Calculated properties

DFT (PBEsol) predicts that MgFeCr₄O₈ (space group Imm2, #44) (uniaxially strained by -1.5% along [100]) has a magnetization M of 0.29 Bohr magnetons per atom.
PET-OMat-S (machine-learned potential) gives CoAl (space group P213) (+2.4% biaxial strain in the (111) plane) a mean atomic volume of 12.4 Å³/atom.
MACE-MPA-0+D3(BJ) (machine-learned potential) predicts that W₃MoSe₆Te₂ (space group P3m1, #156) ((0001) biaxial strain, ε = +1.5%) has a mean atomic volume of 22.0 Å³/atom.
MACE-MPA-0 (machine-learned potential) predicts that W2RuFe3 (space group Ama2) (+0.5% biaxial strain in the (010) plane) has a strain-induced change in total energy of 0.796 meV/atom and a ⟨σ∥⟩ (tension positive) of 1.952 GPa.
PET-OMat-S (machine-learned potential) predicts that ordered W₀.₅Mo₀.₅N (space group P3̄m1, #164) has a mean atomic volume of 10.1 Å³/atom.
r2SCAN meta-GGA predicts that SnGe3S4 (space group C2/m) (-3% biaxial strain in the (001) plane) has a strain-induced change in total energy of 14.82 meV/atom and a ⟨σ∥⟩ (tension positive) of -3.293 GPa.
DFT (PBEsol) gives AgIn₃ (space group P6₃/mmc, #194) (remark: doubtful) a density of states N(E) averaged over approximately EF ± 0.2 eV of 0.408 states/eV per atom.
DFT-LDA gives ordered ZnS₀.₈₇₅Se₀.₁₂₅ (space group P3m1, #156) an a of 3.760 angstrom, a c-axis length of 24.61 angstrom, a density of 4.553 g/cm^3 and a mean NN distance of 2.295 angstrom.
PET-OMat-S (machine-learned potential) predicts that ScTaSbP (space group P-6m2) has an arithmetic mean of the Voigt and Reuss shear moduli of 42.90 GPa, a Hill Young's modulus EH of 113.7 GPa, an elastic stiffness c11 of 140.4 GPa, an elastic stiffness c12 of 87.53 GPa, an elastic stiffness c13 of 92.44 GPa and an elastic stiffness c33 of 151.7 GPa.
r2SCAN meta-GGA predicts that HfAg (space group P4/nmm, #129) (remark: without LO-TO splitting) has a highest Γ-point phonon frequency of 165 cm-1.
DFT-LDA gives ordered Sc₀.₂₅Al₀.₇₅N (space group P4̄3m, #215) (4 GPa) a theoretical smallest valence-to-conduction band gap at the same k-point of 3.727 eV.
DFT-LDA predicts that lithium hexafluorobismuthate (space group R3̄, #148) has a mean atomic volume of 12.0 Å³/atom. In the lab, it shows a volume of 13.55 Å³/atom (diffraction).